crystal; symmetry; system; functional; volume [Å³ per atom]; observed
Pb2 Pd1; I4/mcm; +0.5% biaxial strain in the (001) plane; DFT (PBEsol); 23; unstrained Pb2 Pd1 (I4/mcm): volume = 22.95 Å³/atom (diffraction)
Ga1 In3 N4; P3m1; -; SevenNet-0 (machine-learned potential); 15; -
Ge1 S1; F-43m; -; optB88-vdW; 29; Ge1 S1 (Pnma): volume = 20.54 Å³/atom (diffraction)
Co2 Ni1 Ru1; R3m; -; MACE-MPA-0 (machine-learned potential); 12; -